{"compound": "AsBrFe2", "space_group": "P-6m2", "system": "NM calculation", "method": "PBEsol", "lattice constant a [Å]": 3.504, "calculated density [g/cc]": 7.497, "average nearest-neighbour interatomic distance [Å]": 2.408}
{"compound": "HfSi3C4", "space_group": "P3m1", "method": "r2SCAN", "harmonic mean of the directional hole effective masses [m0]": 2.310}
{"compound": "hafnium tin oxide HfSnO4", "space_group": "R-3m", "system": "pressure: 5 GPa", "method": "PBEsol", "static dielectric constant κ": 23}
{"compound": "α-quartz germanium oxide", "system": "pressure: 4.5 GPa", "method": "PBEsol", "remark": "without LO-TO splitting", "ω_max(Γ) [cm^-1]": 893, "experiment": "GeO2 (P3121) at ambient pressure: highest zone-centre phonon 960 cm⁻¹ (Raman)"}
{"compound": "silver lithium oxide AgLiO", "space_group": "P63/mmc", "method": "PBE", "remark": "without LO-TO splitting", "ω_max(Γ) [cm^-1]": 588}
{"compound": "zinc(II) oxide", "system": "under uniaxial strain of -1% in the [1-100] direction", "method": "SevenNet-l3i5 (machine-learned potential)", "volume [Å³/atom]": 12, "experiment": "unstrained ZnO (P63mc): volume 11.90 Å³/atom (298 K, diffraction)"}
{"compound": "AlInPSb", "space_group": "Pmm2", "system": "pressure: 1.5 GPa", "method": "PET-OMat-S (machine-learned potential)", "volume [Å³/atom]": 22}
{"compound": "ferrous sulfide", "space_group": "Fm-3m", "method": "HSEsol", "remark": "not the ground state", "magnetization M [Bohr magnetons per atom]": 2.0}
{"compound": "sodium ruthenium oxide Na2RuO3", "space_group": "C2/m", "method": "PBEsol", "calculated density [g/cc]": 4.850, "average nearest-neighbour interatomic distance [Å]": 2.103, "lattice constant a [Å]": 5.408, "unit cell dimension b [Å]": 9.362, "lattice parameter c [Å]": 5.589, "lattice angle β of the conventional cell [degrees]": 109.3}
{"compound": "TiSiO4", "space_group": "Cmmm", "system": "+2% biaxial strain in the (001) plane, other dimensions held", "method": "HSE06", "theoretical lowest direct bandgap [eV]": 2.615}
{"compound": "scandium tantalate", "space_group": "P-4m2", "method": "PBEsol", "volume [Å³/atom]": 10}
{"compound": "Hf-Mn-Al compound Hf2Mn3Al", "space_group": "P63/mmc", "method": "PBE", "volume [Å³/atom]": 15}